Simulation summary

formula  space group  case  functional  remark  result  experiment
Li14MgAu  Amm2  -  r²SCAN+rVV10  -  Wulff shape elongation 1.01; ECS flatness 1.013; area fraction of the dominant facet family in the Wulff shape 22 %; area-weighted mean surface energy from the Wulff construction 0.58 J/m2; E_form (5 nm NP) 0.008 eV/atom; sphericity of the Wulff shape 0.97  -
MgGeTeO6  P321  -  r2SCAN  -  ΔEf -1.8 eV/atom  -
BaCu2Te2  Pnma  -  HSE06  -  valence band complexity factor Nv*K* from HSE06 1.0; smallest eigenvalue of the HSE06 hole effective mass tensor 0.25 m_0; largest eigenvalue of the HSE06 hole effective mass tensor 0.84 m_0; smallest HSE06-calculated vertical energy distance from the hole band to the next band near the VB edge 0.14 eV; assured HSE06 complexity factor for holes 1.0; assured HSE06 hole DOS effective mass 0.44 m_0  -
Ge2SiAs3  C2/m  -  r2SCAN  -  average volume per atom 25 A^3/atom  -
Ca2HfO4  Pbca  -  r2SCAN  -  ΔEf -3.5 eV/atom  -
La3Rh7Pd2  R-3m  -  r2SCAN  -  compression modulus 154 GPa  -
olivine-type Mg2SnSe4  -  neutral vacancy on the Se sublattice, Se-rich  r²SCAN+rVV10  -  formation energy E_f 1.5 eV  -
stibnite Sb2S3  Pnma  -  r2SCAN  -  high-frequency dielectric constant ε∞ (r2SCAN) 11.14  electronic permittivity 7.2 (orthorhombic, in the basal plane)
orthorhombic Sc2W3O12  -  neutral vacancy on the W sublattice, W-rich  r2SCAN  -  formation energy E_f 13.0 eV  -
petedunnite (CaZnSi2O6)  C2/c  -  G0W0 from r²SCAN (with r²SCAN's spin-orbit coupling added)  -  minimum vertical band gap from one-shot GW with spin-orbit coupling 7.57 eV; calculated G0W0+SOC direct–fundamental gap difference 0.22 eV  -
NaGaGe2O6  C2/c  -  r²SCAN+rVV10  -  shear modulus 54 GPa; Young's modulus of elasticity 139 GPa  -
Ba16Co15TiO48  P-1  -  r²SCAN+U  -  compression modulus 93 GPa  -
SrCu4As2  R-3m  -  RPBE  −0.75 eV and −0.24 eV on other faces  Ead of H using RPBE -0.10 eV  -
Ti15WS32  R-3m  -  r²SCANh  -  ΔEf -1.5 eV/atom  -
ZnAl4As4Se  R3m  -  r²SCAN+rVV10  -  shear modulus 41 GPa; Young's modulus of elasticity 105 GPa  -
PtAlO2  R-3m  -  r2SCAN  -  ρ_calc 10.17 g cm⁻³; energy above the convex hull of competing phases -9 meV atom⁻¹; E_coh 5.94 eV/atom; total DOS at the Fermi energy 0.12 per eV per atom  -
epsilon-NbN  P63/mmc  (10-10) surface  r2SCAN  -  WF 3.4 eV  NbN (phase not stated): work function 3.92 eV
TiPtSi  Pnma  F at an interstitial site  BEEF-vdW  -  binding energy for single-F insertion 0.84 eV; ΔV on adding one F atom 10.0 Å³; net cell magnetic moment change ΔM for one added F atom 0.00 Bohr magnetons  -
BaCN2  I4/mcm  -  HSE06  -  net magnetic moment μ 0.0 μ_B/atom  -
Mn6AlGe  P4/mmm  -  r2SCAN  -  ρ_calc 6.39 g cm⁻³; energy above the convex hull of competing phases 4 meV atom⁻¹; E_coh 3.52 eV/atom  -
Ni2In-type Zr2Al  -  -  r²SCAN+rVV10  -  calculated band gap Eg 0.0 eV  Zr2Al (phase not stated): band gap 0 eV (metallic, no gap)
UPd2Si2(102) surface  I4/mmm  -  r2SCAN  -  surface formation energy 1.5 J/m2  -
Y2Fe14Ga3C2  C2/m  -  r2SCAN  -  net magnetic moment μ 1.6 μ_B/atom  -
TaCo2B2  C2/m  -  r2SCAN  -  compression modulus 279 GPa  -
monoclinic HfO2  P2_1/c  Au at an interstitial site  r²SCAN, against HSE06's band edges  -  donor level below the CBM 2.03 eV; distance of the deepest charge transition level from the closer band edge 2.07 eV; EA − EV 3.66 eV  -
Fe3Co4Si  I-4m2  -  r2SCAN  -  largest atomic magnetic moment 2.86 Bohr magnetons; magnetization 1.97 T; absolute DOS spin polarization at EF 45 %; energy by which FM order is favored over the best competing order 184 meV per magnetic atom  -
Ta2N  P-3m1  -  r2SCAN  -  average volume per atom 13 A^3/atom  -
ZrAuZn2(110) surface  Fm-3m  -  r2SCAN  -  WF 4.2 eV  -
Pd2AuSn2  P3m1  (11-20) surface  the study of adsorption in the RPA (on RPBE's orbitals and structures)  -  E_top − E_other for CO (RPA, most favorable other site) -0.13 eV; random-phase approximation (RPA) energy of atop-bound H minus that at its lowest-energy alternative site 0.23 eV  -
Bi2TeS2  R3m  -  r²SCANh  -  calculated band gap Eg 1.5 eV  -
MgNb2O6  Pbcn  -  HSEsol  -  calculated band gap Eg 5.3 eV  optical gap 4.2 eV (single crystal, 15 K, optical absorption edge)
TlScF6  R-3  -  r²SCAN+rVV10  -  ρ_calc 5.28 g cm⁻³; energy above the convex hull of competing phases 41 meV atom⁻¹; E_coh 4.62 eV/atom  -